Simulation summary

We ran SCAN+rVV10 on the neutral Au vacancy (next to 1 Au, 4 Cu, 4 Sb and 1 Sn) in Au2Cu2SbSn [#107] (30-atom simulation cell) and found that its electronic density of states near the Fermi level (within about 0.4 eV) is 0.337 states/eV per atom.
When Pb substituting for Sn (next to 6 S) in Hf2Sn2S7Se [P3m1] (1 in 6) is calculated with HSE06+D3(BJ), the calculated largest energy gap near the Fermi level is 1.145 eV and the calculated energy gap between occupied and unoccupied states is 1.145 eV.
We ran HSE12 on the (010) As2Cs2In2O surface [#12] (film thickness 10.8 Å) and found that its ionization energy is 4.24 eV.
When Ac4Cl5Co [#71] is calculated with r2SCAN+rVV10, the electronic density of states near the Fermi level (within about 0.2 eV) is 0.388 states/eV per atom.
We ran r2SCAN+D4 on the neutral Ba vacancy in B2Ba2O6Sr [#12] (33-atom simulation cell) and found that its total magnetization of the cell is 2 μB and its largest local spin magnetic moment μ_spin is 0.174 μB.
When the (110) ClCsF surface [#139] (film thickness 9.0 Å) is calculated with SOGGA (remark: doubtful: it includes the strain energy of another functional's geometry), the surface energy σ is 0.11 J/m².
When O-site N (site 2 of 6) in NbO5Ta [#5] (10% N doping) is calculated with hybrid DFT (HSE06) (remark: doubtful), the calculated largest energy gap near the Fermi level is 1.559 eV.
We ran MACE-MPA-0 (machine-learned potential) on La3O12Y5 [#6] and found that its arithmetic mean of the Voigt and Reuss shear moduli is 45.63 GPa, its Young's modulus E in the Hill approximation is 121.4 GPa, its highest zone-center phonon frequency of the computed cell is 557.2 cm^-1, its ΔE_mix vs. Pnma Y2O3 and Pnma La2O3 is 18.61 meV per atom, its νH is 0.330 and its longitudinal sound velocity vl (polycrystalline) is 5.418 km/s.
When AsSr [#187] is calculated with hybrid DFT (HSE06), the calculated direct band gap is 1.386 eV.
We ran MS-B86bl on the (100) AuO6Sc3 surface [#2] (film thickness 9.6 Å) (remark: doubtful: it includes the strain energy of another functional's geometry) and found that its surface energy σ is 1.25 J/m².
When Ti-site Cd in O4Sn2Ti [#135] (sublattice concentration 1/4) is calculated with DD-r2SCANH, the calculated largest energy gap near the Fermi level is 1.456 eV and the largest local spin magnetic moment μ_spin is 0.000 μB. Experimentally, O4Sn2Ti (P42/mbc) has an optical gap of 1.5 eV (roughly, the onset of the photovoltage, at an unstated temperature, by surface photovoltage spectroscopy, on a powder).
When a thin (001)-oriented layer of La3P2Pt3 (approximately 8 Å thick, indexed in the ordered unit cell, with Pd on the outermost Pt sites) is calculated with DFT (r2SCAN), the electronic density of states near the Fermi level (within about 0.2 eV) is 0.416 states/eV per atom.
We ran DFT (r2SCAN) on the (11-20) Mg2PtSr surface [#160] (film thickness 11.5 Å) and found that its work function Φ is 3.16 eV.
We ran GW (G0W0@HSE06) on AuCoF6 [#2] and found that its calculated bandgap is 5.12 eV.
When a neutral S vacancy (next to 1 Ac, 3 Na and 2 Y) in Na2AcYS4 [P2/m] (32-atom cell, from the pure elements) is calculated with r2SCAN+D3(BJ), the formation energy E_f is 5.40 eV.
When AlGe7Zr4 [#5] is calculated with DFT (r2SCAN), the electronic density of states near the Fermi level (within about 0.4 eV) is 0.217 states/eV per atom.
When Sc-site Hf (8-fold site) in Ir5Sc4Y [#123] (sublattice concentration 1/16) is calculated with r2SCAN+SOC (remark: doubtful: it includes the strain energy of another functional's geometry), the ΔE_sub is -0.02 eV.
We ran r2SCAN+D3(BJ) on HfS6SnTi [#146] and found that its conduction-band effective mass is 0.84 m_e.
We ran DFT (PBEsol) on the (110) Au2GaMn surface [#225] (film thickness 8.9 Å) and found that its surface energy σ is 1.03 J/m².
When Sr-site Ba in CaP2SrZn [#36] (sublattice concentration 1/6) is calculated with DFT (r2SCAN), the unit cell dimension a is 4.164 Å, the unit cell dimension b is 16.32 Å, the unit cell dimension c is 6.965 Å, the mean distance between the dopant and its 5 nearest neighbours is 3.159 Å and the per-atom volume change ΔV/V0 is 1.153 %.
We ran hybrid DFT (HSE06) on Ag6AuIn [#25] (remark: doubtful: it includes the strain energy of another functional's geometry) and found that its ΔE_mix vs. Pmmn Ag3In and Pmmn Ag3Au is -2.013 meV per atom.
When the (010) Pd2Si2Zr surface [#36] (film thickness 5.6 Å) is calculated with GAM (remark: doubtful: it includes the strain energy of another functional's geometry), the surface energy σ is 1.68 J/m².
We ran DFT (r2SCAN) on orthorhombic Ba2SiO4 [Pnma] and found that its calculated bandgap is 5.41 eV.
We ran hybrid DFT (HSE06) on CaH4O2BrCl [Cm] and found that its median optical excitation energy is 10.79 eV.
When O-site F in B2BaO6Pb [#148] (sublattice concentration 1/24) is calculated with SevenNet-l3i5+D3(BJ) (machine-learned potential), the ΔE_sub is -1.34 eV.
When a thin (100)-oriented layer of Co3Ni2Pt4 (approximately 8 Å thick, indexed in the ordered unit cell, with Al on the outermost Pt sites) is calculated with DFT (r2SCAN), the work function Φ is 4.26 eV.
When a neutral In vacancy (site 1 of 8) in In8P7Sb [R3m] (48-atom cell, from the pure elements) is calculated with DFT (PBEsol) (remark: doubtful), the formation energy E_f is 4.03 eV.
When hafnium(II) oxide [#189] is calculated with DFT (r2SCAN), the electronic density of states near the Fermi level (within about 0.4 eV) is 0.040 states/eV per atom.
We ran r2SCAN+D3(BJ) on a two-dimensional (2D) nanosheet of diindium pentatelluride(II) (2-layer slab) and found that its ionization energy is 5.19 eV.
When CaO8Ta3 [#8] is calculated with MACE-MPA-0 (machine-learned potential), the Debye characteristic temperature from elastic data is 303.7 K.
We ran hybrid DFT (HSE06) on the neutral Mo vacancy (next to 1 S, 2 Se and 3 Te) in a sheet of ordered MoS0.5Se0.5Te (36-atom simulation cell) and found that its calculated largest energy gap near the Fermi level is 0.583 eV, its calculated energy gap between occupied and unoccupied states is 0.583 eV, its total magnetization of the cell is 2 μB and its largest local spin magnetic moment μ_spin is 0.436 μB.
We ran r2SCAN+D3(BJ) on Al2Cl8V [#15] and found that its largest local spin magnetic moment μ_spin is 2.608 μB.